Calculated properties

[r²SCAN+rVV10] V2PtS2Se4 in P3m1: calculated band gap = 0.0 eV
[r²SCAN+D3(BJ)] germanium nitride in P31c, +1.2% [11-20] uniaxial strain: calculated band gap = 2.8 eV
[HSE03] V2Fe in Fddd: calculated band gap = 0.0 eV
[HSE06 hybrid DFT] BeZnO2 in I-42d, (100) biaxial strain, ε = +1%: calculated band gap = 4.6 eV
[RS-DDH+SOC] zircon-type hafnium silicate, -3% [110] uniaxial strain: calculated band gap = 8.1 eV; vs experimental value: unstrained HfSiO4 (amorphous): band gap 6.0 eV
[TASK] scandium oxysulfide in P-3m1: calculated band gap = 3.1 eV
[LAK] TaCuAl in Imma: calculated band gap = 0.0 eV
[GW (G0W0@r²SCAN)] Zr2TiGeO8 in C222: calculated band gap = 4.8 eV
[r²SCAN+SOC] Mo3Al in Immm: calculated band gap = 0.0 eV; vs experimental value: Mo3Al (A15, Pm-3n): band gap 0 eV (a metal, no gap)
[HSE06 hybrid DFT] zinc-blende Si0.5Ge0.5, (111) biaxial strain, ε = +0.5%: calculated band gap = 1.1 eV; vs experimental value: Si0.5Ge0.5 (alloy, amorphous): optical gap 1.43 eV (film, hydrogenated a-Si,Ge:H, about 50 at.% Ge, magnetron sputtered, Tauc plot)
[DD-RSH-CAM] zinc-blende aluminum antimonide: calculated band gap = 1.8 eV; vs experimental value: band gap 1.6 eV
[ωB97X] double perovskite MgLa2GeO6: calculated band gap = 11.4 eV